Calculated properties

Compound, Space group, Case, Theory, Remark, Result, measured
Sc₂InAl₃N₆, P-3m1, -0.8% biaxial strain in the (0001) plane, GAM, -, "energy relative to the unstrained cell 2.347 meV/atom; mean in-plane stress, positive in tension -4.059 GPa", -
delafossite copper aluminum oxide, R-3m, "+3% biaxial strain in the (10-10) plane, other dimensions held", PBEsol, -, "energy relative to the unstrained cell 26.42 meV/atom; mean in-plane stress, positive in tension 13.56 GPa", -
Cu₃PtNi₂, P3m1, -, PBEsol, -, energy of formation 0.01 eV per atom, -
NbMo2Pt, Ama2, -, PBEsol, -, bulk modulus 262 GPa, -
wurtzite gallium arsenide, -, "+3% biaxial strain in the (11-20) plane, other dimensions held", PET-OMAD-S+D3(BJ) (machine-learned potential), -, lowest optical phonon at the zone centre (negative if imaginary) 57.07 cm⁻¹, -
Nb₂TaMo, Cmm2, -, r2SCAN, -, density 11.06 g/cm³; mean distance to the nearest neighbour 2.750 Å; lattice constant a 3.256 Å; lattice constant b 4.715 Å; lattice constant c 9.054 Å; mean distance from the Ta site to its 14 nearest neighbours 3.012 Å, -
Ti2TaVMn, Fmm2, -, PBEsol, doubtful: the cell and its end members may not have kept one structure, energy of mixing from Ti2V2Mn and Ti2Ta2Mn in the I4/mmm structure 17.29 meV/atom, -
ZnCdSSe, Cm, +0.5% biaxial strain in the (001) plane, HISS, -, calculated smallest direct gap 2.555 eV, "Cd0.5Zn0.5S0.5Se0.5 (wurtzite, P63mc): band gap 2.43 eV (film, 300 K, optical transmission)"
Al₂Se₂ClBr, Cm, on the lattice of Al2Te2ClBr, HSE06+D3, -, calculated band gap 3.81 eV, -
ordered In₀.₆Ga₀.₄N, I-4m2, -, PET-OMAD-S (machine-learned potential), without LO-TO splitting, top optical phonon 624 cm⁻¹, -
Cd₃Hg₃Se₅Te, P3m1, -, Stillinger-Weber (force field), without LO-TO splitting, top optical phonon 251 cm⁻¹, -
NbRh2Al, P4/mmm, -, PET-MAD-S 1.6 (machine-learned potential), -, shear modulus (Hill average) 80.07 GPa; Young's modulus (Hill average) 211.4 GPa; elastic constant C11 316.0 GPa; elastic constant C12 102.7 GPa; elastic constant C13 158.7 GPa; elastic constant C33 293.0 GPa, -
Ti₃Ir₂NiSi₃, P-62m, -, optPBE-vdW, -, energy of formation -0.72 eV per atom, -
In₅N₂P₂As, R3m, -, MACE-MPA-0 (machine-learned potential), without LO-TO splitting, top optical phonon 521 cm⁻¹, -
Ba4N2HCl, R-3m, -, PBEsol, -, elastic Debye temperature 225.8 K, -
RbAuC₂, P4₂/mmc, -, PET-OMat-S (machine-learned potential), -, highest zone-centre vibration of the computed cell 1991 cm⁻¹, -
indium, I4/mmm, +3% biaxial strain in the (100) plane, PET-OMat-S (machine-learned potential), -, volume 27.1 Å³ per atom, unstrained In (I4/mmm): volume 26.02 Å³/atom (diffraction)
CuCdGaS₃, Cm, -1.5% biaxial strain in the (001) plane, PBEsol, -, volume 20.0 Å³ per atom, -
CrB-type tantalum monoboride, -, +3% shear strain between [100] and [010], PBEsol, -, lowest optical phonon at the zone centre (negative if imaginary) 170.3 cm⁻¹, -
V₂PdSi₂, Immm, on the lattice of Ti2PdSi2, HSE03, -, density of states within about 0.2 eV of the Fermi level 0.334 states/eV per atom, -
YPd2Sn, Fm-3m, -, HSEsol, -, volume 18.7 Å³ per atom, volume 18.96 Å³/atom (diffraction)
La₆MoO₁₂, R-3, +1.5% biaxial strain in the (10-10) plane, PBEsol, -, lowest optical phonon at the zone centre (negative if imaginary) 78.84 cm⁻¹; mean electronic relative permittivity 5.010; long-wavelength refractive index (mean over directions) 2.238, -
KNaTl2I4, P2/m, +3% uniaxial strain along [100], SevenNet-l3i5 (machine-learned potential), -, volume 43.1 Å³ per atom, -
Li2BaP2, I4/mmm, -, SCAN, -, volume 19.9 Å³ per atom, -